According to GGA-PBE, alpha-NaS has an elastic constant C33 of 59.28 GPa, an elastic constant C44 of 7.69 GPa, a Poisson's ratio (Hill average) of 0.294, a longitudinal speed of sound in a polycrystal of 4.688 km/s, a transverse speed of sound in a polycrystal of 2.533 km/s and an elastic Debye temperature of 296.5 K.

According to DFT-LDA, SnSi11 (R3) has an elastic constant C33 of 203.0 GPa and an elastic constant C44 of 44.60 GPa.

According to GGA-PBEsol, AlGa3N4 (P3m1) has an elastic constant C33 of 380.4 GPa, an elastic constant C44 of 94.15 GPa, a Poisson's ratio (Hill average) of 0.260, a Vickers hardness (empirical estimate) of 16.54 GPa, a longitudinal speed of sound in a polycrystal of 7.883 km/s and a transverse speed of sound in a polycrystal of 4.487 km/s.

At the r²SCAN level, layered LiCoO2 shows an elastic constant C33 of 242.2 GPa, an elastic constant C44 of 67.42 GPa, a Poisson's ratio (Hill average) of 0.242, a longitudinal speed of sound in a polycrystal of 7.667 km/s, a transverse speed of sound in a polycrystal of 4.472 km/s and an elastic Debye temperature of 740.2 K. In the lab, it shows a Poisson's ratio of 0.24 (pulse-echo ultrasound), a longitudinal speed of sound of 6.96 km/s (roughly, at 95% of full density, by pulse-echo ultrasound, on a textured polycrystal) and a transverse speed of sound of 4.088 km/s (polycrystal, 95% dense, ultrasonic pulse-echo).

According to r²SCAN, MoSn2 (P6_222) has an elastic constant C33 of 272.6 GPa, an elastic constant C44 of 77.32 GPa, a Poisson's ratio (Hill average) of 0.252, a longitudinal speed of sound in a polycrystal of 5.067 km/s, a transverse speed of sound in a polycrystal of 2.918 km/s and an elastic Debye temperature of 358.6 K.

At the GFN1-xTB (tight binding) level, MoSSe (P6_3mc) (remark: doubtful: it relaxed to a cell whose proportions differ from the given one's by over 8%) shows an elastic constant C33 of 81.01 GPa and an elastic constant C44 of 5.92 GPa.

At the GGA-PBEsol level, Ga2AlNAs2 (P3m1) shows an elastic constant C33 of 193.2 GPa, an elastic constant C44 of 38.83 GPa, a Poisson's ratio (Hill average) of 0.308, a Vickers hardness (empirical estimate) of 5.898 GPa, a longitudinal speed of sound in a polycrystal of 5.312 km/s and a transverse speed of sound in a polycrystal of 2.799 km/s.

At the r²SCAN level, AlGa2N3 (P-3m1) shows an elastic constant C33 of 604.6 GPa, an elastic constant C44 of 152.4 GPa, a Poisson's ratio (Hill average) of 0.214, a longitudinal speed of sound in a polycrystal of 8.783 km/s, a transverse speed of sound in a polycrystal of 5.295 km/s and an elastic Debye temperature of 837.2 K.